DFT results

1. rhombohedral Sn$_2$CuRh$_2$ZrHfLi (space group R3m): HSE06 hybrid DFT calculated minimum direct band gap 0.85 eV
2. LaNb3O6 (space group P6322): r2SCANh calculated minimum direct band gap 2.35 eV, calculated E$_g$^SOC 2.11 eV, density ρ 6.30 g/cc, decomposition energy ΔE$_d$ (compound minus competing phases) 5 meV/atom
3. orthorhombic Be$_2$ZnS$_3$ (space group Imm2): r2SCAN meta-GGA calculated minimum direct band gap 3.54 eV
4. orthorhombic ordered BaMg$_{1.5}$Cd$_{0.5}$As$_2$ (space group C222): HSE06+D3 calculated minimum direct band gap 1.18 eV, calculated E$_g$^SOC 0.88 eV, density ρ 5.18 g/cc, decomposition energy ΔE$_d$ (compound minus competing phases) 20 meV/atom
5. cubic WCs$_3$O$_3$N (space group P2$_1$3): HSE06 hybrid DFT calculated minimum direct band gap 4.43 eV
6. hexagonal BeLiP (space group P6$_3$mc): HSE06 hybrid DFT calculated minimum direct band gap 2.57 eV
7. Fe2TiO5 (space group C2/c): HSE06 hybrid DFT calculated minimum direct band gap 3.45 eV, density ρ 4.79 g/cc, decomposition energy ΔE$_d$ (compound minus competing phases) 34 meV/atom; vs experiment: density = 4.81 g/cm³ (monoclinic, V3O5 type, single crystal, directly measured density, not X-ray); Fe2TiO5 (alloy, Cmcm): smallest direct gap = 2.16 eV (diffuse reflectance)
8. tetragonal Mg$_2$Bi$_4$NaO$_4$F$_9$ (space group I4/mmm): HSE06 hybrid DFT calculated minimum direct band gap 4.46 eV, density ρ 7.22 g/cc